AgCuF6 in R-3
functional: HSE06
calculated least direct gap: 3.10 eV

Pd$_2$BeZn intermetallic in P4/mmm
functional: r2SCAN
net moment: 0.00 μB/atom

ZrCo4P2 in P42/mnm
functional: PBEsol
remark: the magnetic order is undecided
largest atomic moment: 0.22 μB
magnetisation: 0.13 T
size of the spin polarisation at Fermi level: 8 %
lead of parallel spins over the best other order: 1 meV per magnetic atom

sodium copper carbide NaCuC$_2$ in P4/mmm
functional: r2SCANh
volume: 17.1 Å³/atom

CNRb in R3m
functional: PBEsol
volume: 21.2 Å³/atom

AlBrSe in Pca2$_1$
functional: a fit to the RPA's screening (on r2SCAN's bands)
inverse range of the screening: 1.18 Å⁻¹

calcium magnesium nitride Ca$_2$MgN$_2$ in I4/mmm
functional: PBE
density: 2.56 g/cm³
energy above competing phases: 140 meV/atom
cohesive energy: 3.82 eV/atom
states at Fermi level: 0.04 per eV per atom

ruthenium beryllium germanide RuBeGe in Pnma
functional: r2SCAN
shear modulus: 118 GPa
Young's modulus: 293 GPa

lithium ozonide in Imm2, compare: mixture
functional: PBE against the same mixture
energy in PBE above the mixture of its competing phases: 82 meV per atom

K₂UCl₆ in I4/mmm, #139
functional: r2SCAN+rVV10
remark: the magnetic order is undecided
net moment: 0.00 μB/atom

BaBiClO$_2$ in Cmcm
functional: HSE06
calculated band gap: 4.37 eV
experiment: band gap = 3.71 eV (powder, UV-vis diffuse reflectance)

C1b AgAsMg
functional: PBE
calculated band gap: 0.00 eV

NaNi3B2 in P6222
functional: r2SCAN
energy of formation: -0.20 eV/atom

NiPd$_2$Hg intermetallic in P4/mmm
functional: r2SCAN
largest atomic moment: 1.02 μB
magnetisation: 0.00 T
size of the spin polarisation at Fermi level: 0.0 %
lead of parallel spins over the best other order: -4.8 meV per magnetic atom

Bi3O4Cl in C2/c
functional: PBE
volume: 19.9 Å³/atom
experiment: volume = 18.66 Å³/atom (293 K, diffraction)

Fe$_2$IrPt intermetallic in P4/mmm
functional: PBE
largest atomic moment: 2.85 μB
magnetisation: 0.00 T
size of the spin polarisation at Fermi level: 0.0 %
lead of parallel spins over the best other order: -144 meV per magnetic atom
experiment: FePt0.5Ir0.5 (alloy): ordered moment = 3 μB (powder, for Fe, neutron diffraction)

thorium copper zinc germanide Th$_2$Cu$_2$ZnGe in P$\bar{6}$m2
functional: r2SCAN
density: 9.70 g/cm³
energy above competing phases: 54 meV/atom
cohesive energy: 4.58 eV/atom
states at Fermi level: 0.83 per eV per atom

yttrium cobalt boride YCo$_3$B$_2$ in P6/mmm
functional: r2SCAN
density: 7.42 g/cm³
cohesive energy: 5.52 eV/atom
states at Fermi level: 0.321 per eV per atom

hafnium aluminum nitride Hf$_3$AlN in Cmcm
functional: r2SCAN
volume: 16.6 Å³/atom

cesium thallium aluminum sulfide CsTl$_4$AlS$_4$ in I$\bar{4}$
functional: an optimally tuned hybrid (PBE-based, with a spin-orbit correction)
calculated excess of the least direct gap over the band gap, by the optimally tuned hybrid: 0.15 eV

Cs2Hg3S4 in Ibam
functional: HSE06
calculated band gap: 2.90 eV
experiment: band gap = 2.81 eV (direct)

W2MnB6 in Cmcm
functional: PBE
net moment: 0.06 μB/atom

Cs2TlCl6 in Fm-3m
functional: HSE06
calculated band gap: 0.00 eV

lutetium tin germanide Lu$_2$Sn$_3$Ge in I4$_1$md
functional: r2SCAN
energy of formation: -0.51 eV/atom